Simulation summary

Calculations on LaYGaAl [F-43m] with DFT (LDA) yield a volume of 23.7 Å³ per atom.
With MS-PBEl, we obtain for ordered In₁.₅Al₀.₅S₃ [R3] a volume of 21.2 Å³ per atom.
With PET-OMAD-S (machine-learned potential), we obtain for LiGaSnS4 [I-4] a volume of 22.7 Å³ per atom.
Calculations on D019 Ni₃Sn ((101̄0) in-plane biaxial strain of +1.6%) with SevenNet-l3i5 (machine-learned potential) yield a volume of 13.1 Å³ per atom. Measurements on unstrained Ni3Sn (P63/mmc) find a volume of 12.89 Å³/atom (diffraction).
Calculations on CrB-type YSi ([100] axis strained uniaxially by -0.8%) with DFT (LDA) yield a volume of 20.6 Å³ per atom.
With PET-MAD-S 1.6 (machine-learned potential), we obtain for Pb4SnS4Se [R-3m] (-2% biaxial strain in the (0001) plane) a volume of 26.4 Å³ per atom.
With MACE-MPA-0 (machine-learned potential), we obtain for Cs₂TaOBr₄Cl [I4mm] a volume of 36.1 Å³ per atom.
With DFT-r2SCAN, we obtain for Ge₃Se₄O₂ [P1] a volume of 23.3 Å³ per atom.